First-principles data

Crystal & Space group & Case & Method & Remark & Result & experimental value \\
\hline
calcium copper phosphide CaCuP & P6$_3$/mmc, no. 194 & - & r²SCAN+rVV10 & doubtful: the average over energy may be far from the value at the Fermi level itself, and can even change the other way & average DOS within approximately ±0.4 eV of the Fermi level 0.172 states/eV per atom & - \\
In$_3$GaP$_2$As$_2$ & R3m, no. 160 & silicon dopant on an arsenic site (next to 3 Ga and 1 In), substitution level 1/8 & DFT-r2SCAN & - & unit-cell parameter a 4.157 Å; c 41.08 Å; average distance from the dopant site to its 4 nearest neighbors 2.478 Å; atomic volume change ΔΩ/Ω$_0$ -0.263 % & - \\
chalcopyrite MgSiAs$_2$ & - & (110) surface plane, 10.5 Å thick & DFT-PBEsol & - & electron affinity χ 4.3 eV & - \\
NaSi$_2$N$_3$ & Cmc2$_1$, no. 36 & - & DFT-PBEsol & - & average volume per atom 11 A^3/atom & volume = 10.59 Å³/atom (293 K, diffraction) \\
indium gallium phosphide In$_2$GaP$_3$ & I-4m2, no. 119 & (100) surface plane, 4.0 Å thick & PBE+D3(BJ) & - & electron affinity χ 3.8 eV & - \\
Cd$_2$Hg$_3$Se$_2$Te$_3$ & Cm, no. 8 & (010) surface plane, 9.2 Å thick & DFT-r2SCAN & - & E$_{vac}$ − E$_{VBM}$ 5.4 eV & - \\
MgCdZnO3 & P3m1 & - & DFT-r2SCAN & - & m$_e$* 0.23 m_0 & - \\
zinc-blende CdTe & F-43m & (110) surface, 4.7 Å film & vdW-DF-C09 & - & electron affinity χ 3.2 eV & CdTe (F-43m): electron affinity = 4.28 eV \\
BAlAsSb & R3m, no. 160 & (11-20) surface plane, 7.8 Å thick & PBE+rVV10L & doubtful: it includes the strain energy of another functional's geometry & E$_{surf}$ 0.9 J m⁻² & - \\
CsAsF6 & R-3 & (11-20) surface, 7.4 Å film & DFT-PBE & doubtful: it includes the strain energy of another functional's geometry & E$_{surf}$ 0.0 J m⁻² & - \\
palladium silicide PdSi & P2$_1$3, no. 198 & (001) surface plane, 7.3 Å thick & WC & doubtful: it includes the strain energy of another functional's geometry & E$_{surf}$ 0.9 J m⁻² & - \\
fcc Ti & - & (001) surface plane, 18.3 Å thick & DFT-PBEsol & - & average DOS within approximately ±0.2 eV of the Fermi level 1.842 states/eV per atom & - \\
Na$_6$SbPS$_8$ & P-4, no. 81 & - & revPBE & - & m$_e$* 0.62 m_0 & - \\
Sr2CaO3 & P-3m1 & neutral Ca-on-Sr antisite, under -2.4% of biaxial strain in the (0001) plane ({111} on the underlying cubic axes), 24-atom cell & DFT-PBE & - & theoretical maximum gap around the Fermi energy 3.288 eV; theoretical HOMO-LUMO gap 3.288 eV & - \\
MgCu2-type HfMo$_2$ & - & scandium dopant on a hafnium site, 25% Sc substitution & SCAN & - & average DOS within approximately ±0.4 eV of the Fermi level 0.661 states/eV per atom & - \\
Nb-Rh-Ga compound Nb$_2$RhGa & Pmmm, no. 47 & (110) surface plane, 4.6 Å thick & MACE-MPA-0 (machine-learned potential) & - & E$_{surf}$ 1.7 J m⁻² & - \\
strontium cobalt arsenide SrCo$_2$As$_2$ & I4/mmm, no. 139 & neutral vacancy on the cobalt sublattice, 25-atom host supercell & DFT-PBEsol & - & average DOS within approximately ±0.4 eV of the Fermi level 0.733 states/eV per atom; spin polarization near the Fermi level 9.38 %; net magnetic moment of the simulation cell (spin only) 3.34 μB; highest spin magnetic moment among all atomic sites 0.576 μB & - \\
scandium indium aluminum nitride ScInAlN$_3$ & P3m1, no. 156 & - & PET-MAD-S 1.6 (machine-learned potential) & - & average volume per atom 11 A^3/atom & - \\
B33 ZrNi & - & (001) surface plane, 8.1 Å thick & DFT-PBE & - & nearest-neighbor distance averaged over all atoms 2.574 Å; z$_{max}$ − z$_{min}$ of the slab's atomic positions 5.948 Å; minimum interatomic distance 2.564 Å & - \\
titanium tin oxide TiSnO$_4$ & P2$_1$/c, no. 14 & - & DFT-r2SCAN & doubtful: it includes the strain energy of another functional's geometry & formation energy per atom -2.5 eV atom⁻¹ & - \\
orthorhombic NiGe & Pnma, no. 62 & (010) surface plane, 5.2 Å thick & DFT-PBE & - & E$_{vac}$ − E$_F$ 4.4 eV & - \\
Pb3SSeTe & P3m1 & point defect Se_Pb^× (next to 3 S and 3 Se), simulation box of 24 atoms & PBEsol0 & - & theoretical maximum gap around the Fermi energy 1.706 eV; theoretical HOMO-LUMO gap 1.706 eV & - \\
β-AuSe & C2/m, no. 12 & neutral selenium-on-gold antisite defect (2-fold site), 36-atom host supercell, Se-rich regime & r²SCAN+D3(BJ) & doubtful: it includes the strain energy of another functional's geometry & defect formation enthalpy ΔH$_f$ 0.6 eV & - \\
GeSiO$_4$ & P2$_1$, no. 4 & (100) surface plane, 4.4 Å thick & LAK & - & E$_{vac}$ − E$_{VBM}$ 8.8 eV & - \\